Formula & Space group & Functional & Volume [Å³ per atom] & lab value \\
\hline
nichromite (nickel(II) chromite) & - & r2SCAN+U & 10.3 & volume = 10.24 Å³/atom (302 K, diffraction) \\
C15 ScIr2 & Fd-3m & MACE-MPA-0 (a learned potential that was trained on PBE), at its own relaxed structure and not DFT's & 16.8 & volume = 16.53 Å³/atom (diffraction) \\
tetragonal LuNi2B2C (lutetium nickel borocarbide) & I4/mmm, No. 139 & revPBE & 10.8 & - \\
cubic Cs2KMnF6 & Fm-3m, No. 225 & revPBE+D3 & 19.8 & - \\
orthorhombic AlO(OH) (aluminum oxide hydroxide) & Pmn21, No. 31 & r2SCAN & 7.0 & volume = 7.05 Å³/atom (diffraction) \\
cubic GaV4Se8 & - & HSEsol & 20.3 & volume = 20.02 Å³/atom (diffraction) \\
D8₈ Mn5Si3 & - & SCAN & 12.5 & volume = 12.38 Å³/atom (diffraction) \\
empressite (AgTe) & - & AM05 & 25.3 & volume = 25.74 Å³/atom (diffraction) \\